Calculated properties

Formula; Symmetry; Case; Method; Calculated energy band gap [eV]; measured
RbK4AgAs2; R-3m; -; HLE16; 1.4; -
double perovskite Ca3WO6; -; at 3 GPa; RS-DDH; 5.3; Ca3WO6 (P21/c) at ambient pressure: band gap 3.6 eV (powder, diffuse reflectance)
ordered Si2.5Ge1.5C; Cm, no. 8; at 6 GPa; PBEsol; 0.0; -
V3Ga; P63/mmc; on the lattice of V3Sn; HISS; 0.0; unstrained V3Ga (phase not stated): band gap 0 eV (a metal, no gap)